DFT results

HSE06 predicts that Ca2ZnN2 (C2/m, #12) has a calculated bandgap energy of 1.3 eV. Experiment gives Ca2ZnN2 (crystalline Ca2ZnN2, I4/mmm) a band gap of 1.6 eV (powder).
HSE06 gives C12H14Cl4CuF2N2 (P21/c) a calculated bandgap energy of 2.8 eV.
HSE06 gives Ba2CuGe2O7 (P-421m) a calculated bandgap energy of 4.0 eV.
HSE06 predicts that Na3Mg2P5O16 (P2/c, #13) has a calculated bandgap energy of 6.8 eV.
HSE06 predicts that AgMnNpS4 (Imma) has a calculated bandgap energy of 0.0 eV.
HSE06 gives C5H6N2O2S (P-1, #2) a calculated bandgap energy of 3.6 eV.
r2SCAN gives La2Pd4InGa3 (P-4m2) a calculated bandgap energy of 0.0 eV.
r2SCAN gives Sr2Cu4Ge3Sb (P-4m2) a calculated bandgap energy of 0.0 eV.